A sheet of GeSb2SeTe3 (-1.5% biaxial strain in its plane) was studied in revPBE (remark: doubtful), where its CBM depth below vacuum equals 4.34 eV.

Al2F9In (P4/mmm, No. 123) was studied in PET-MAD-S 1.6+D3(BJ) (machine-learned potential), where its Voigt–Reuss–Hill shear modulus equals 52.87 GPa, its Hill-averaged Young's modulus equals 137.9 GPa, its elastic stiffness constant C11 equals 287.2 GPa, its elastic stiffness constant C12 equals 35.34 GPa, its elastic stiffness constant C13 equals 30.21 GPa and its elastic stiffness constant C33 equals 293.1 GPa.

LaIrPb3 (I4mm) was studied in PET-MAD-S 1.6 (machine-learned potential), where its lowest optical phonon frequency at Γ (imaginary shown as negative) equals 39.78 cm^-1.

ordered Mg0.5Cd0.5Se (R3m, No. 160) was studied in HSE06@PBE, where its theoretical E_g equals 2.06 eV.

Within HSE06@PBE, Ba2LaO6Ta (C2/m, No. 12) (biaxially strained by +1% in the (001) plane) is found to have a theoretical E_g of 5.36 eV.

Within PET-OMat-S (machine-learned potential), spinel CdCr2S4 (biaxially strained by +1% in the (001) plane) is found to have a strain energy of 0.889 meV/atom and a mean in-plane stress σ_∥ (positive = tensile) of 0.786 GPa.

CrVPt2Cd2 (Cm) was studied in DFT-PBE, where its magnetic moment per atom equals 0.00 μB per atom.

Within PW91, As2In6P3Sb (P-4m2, No. 115) (P = 6 GPa) is found to have a theoretical E_g of 0.28 eV.

Hf2N2O (Cmc21, No. 36) was studied in PET-MAD-S 1.6 (machine-learned potential), where its volume equals 20.3 Å^3/atom.

ordered W0.5Mo0.5Se2 (P-6m2, No. 187) was studied in HSE06@PBE, where its theoretical E_g equals 1.19 eV. In the lab, W0.5Mo0.5Se2 (monolayer, P63/mmc) shows an optical gap of 1.65 eV (monolayer, 12 K, photoluminescence).

Within r2SCAN+D3(BJ), O3Sn2Zn (P4/nmm, No. 129) (P = 0.5 GPa) is found to have a relative volume change of -1.291 %.

Within DFT-PBEsol, O6PbSnSrZr (P4/mmm, No. 123) is found to have a theoretical E_g of 1.99 eV.

Within vdW-DF, HfPtSe6Ti (P3m1, No. 156) (biaxially strained by +1.5% in the (0001) plane) is found to have a density of states N(E) averaged over approximately E_F ± 0.2 eV of 0.206 states/eV per atom.

AlCo (P213, No. 198) (biaxially strained by +1.5% in the (111) plane) was studied in EAM (force field), where its volume equals 11.2 Å^3/atom.

Within PBEsol+SOC, alpha-Mg3Sb2 (cell parameters taken from Mg3Bi2) is found to have a Voigt–Reuss–Hill shear modulus of 10.19 GPa, a Hill-averaged Young's modulus of 27.64 GPa, an elastic stiffness constant C11 of 56.91 GPa, an elastic stiffness constant C12 of 28.82 GPa, an elastic stiffness constant C13 of 14.46 GPa and an elastic stiffness constant C33 of 60.65 GPa. In the lab, unstrained Mg3Sb2 (P-3m1) shows a shear modulus of 15.7 GPa (resonant ultrasound spectroscopy) and a Young's modulus of 41 GPa (approximate value).

Within MACE-MPA-0 (machine-learned potential), KHg (P-1) (-1.5% biaxial strain in the (001) plane) is found to have a volume of 39.1 Å^3/atom. In the lab, unstrained KHg (P-1) shows a volume of 36.73 Å³/atom (diffraction).

Within rev-vdW-DF2, GeO4Zn3 (R3m, No. 160) (remark: doubtful: the gap is so narrow that the bands may be inverted) is found to have an orientationally averaged effective hole mass (harmonic average) of 3.229 m₀.

Cd4TeS3 (P-43m) (+2.4% uniaxial strain along [111], other dimensions held) was studied in PBE+D3(BJ), where its orientationally averaged effective hole mass (harmonic average) equals 0.229 m₀.

O5TaV (P21/m, No. 11) ((010)-plane biaxial strain: +3%, cell clamped out of plane) was studied in DFT (r2SCAN), where its theoretical E_g equals 1.89 eV.

Within DFT (LDA), AlO3Sc (R-3c, No. 167) is found to have a volume of 9.1 Å^3/atom. As measured, AlO3Sc (Pnma) has a volume of 9.30 Å³/atom (293 K, diffraction).

InGa2AlSe6 (R3) was studied in revPBE+D3(BJ), where its volume equals 21.9 Å^3/atom.

Within DFT-PBEsol, K2TaSbO6 (P4/mmm) is found to have a formation enthalpy of -2.16 eV atom⁻¹.

Within SCAN, IrSe2 (P-3m1, No. 164) (biaxially strained by -1.2% in the (0001) plane) is found to have a theoretical E_g of 0.00 eV. Measurements on IrSe2 (orthorhombic, Pnma) find an optical gap of 1.0 eV (polycrystal, p-type, approximate value).

Ba2O6SnTi (Pmm2, No. 25) (biaxially strained by -1.2% in the (100) plane) was studied in DFT-PBE (remark: doubtful), where its orientationally averaged effective hole mass (harmonic average) equals 1.108 m₀.

cubic InN was studied in DFT (LDA), where its volume equals 15.0 Å^3/atom. In experiments on InN (P63mc), the volume is 15.39 Å³/atom (diffraction).

Within LAK, ordered Ge0.75Sn0.25 (P21/m, No. 11) is found to have a density of states N(E) averaged over approximately E_F ± 0.2 eV of 0.054 states/eV per atom.

Within GFN1-xTB (tight binding), In3GaN4 (Pm) (+1.6% uniaxial strain along [010], other dimensions held) is found to have a strain energy of 1.620 meV/atom and a σ_uniaxial (tensile > 0) of 1.975 GPa.

GeO6SiZr (P2, No. 3) was studied in MACE-MPA-0 (machine-learned potential) (remark: without LO-TO splitting), where its maximum zone-center phonon frequency (no LO-TO splitting) equals 979 cm^-1.

Within DFT-PBE, PbSrHfSnO6 (Pmmm) (at 3 GPa) is found to have an a-axis length of 4.130 angstrom, a b of 5.793 angstrom, a cell parameter along the c axis of 5.802 angstrom, a density ρ of 8.230 g/cm³, a mean nearest-neighbour (NN) spacing of 2.218 angstrom and a shortest O–neighbor distance in the first coordination shell of 2.042 angstrom.

Within DFT-PBEsol, InN3Sc2 (P-3m1, No. 164) is found to have a CBM effective mass of 0.51 m₀.

romarchite (OSn) (biaxially strained by +1.5% in the (001) plane) was studied in PBE+D3(BJ), where its a-axis length equals 3.895 angstrom, its cell parameter along the c axis equals 4.709 angstrom, its density ρ equals 6.263 g/cm³, its mean nearest-neighbour (NN) spacing equals 2.256 angstrom, its shortest Sn–neighbor distance in the first coordination shell equals 2.256 angstrom and its longest Sn–X distance (X = first-shell neighbor) equals 2.256 angstrom. In experiments on unstrained OSn (P4/nmm), the density is 6.3 g/cm³. In experiments on unstrained OSn (romarchite, P4/nmm), a = 3.79, c = 4.83 Å.

Mn2Mo4Ru7 (R-3m, No. 166) was studied in DFT-PBE, where its a-axis length equals 5.084 angstrom and its cell parameter along the c axis equals 26.31 angstrom.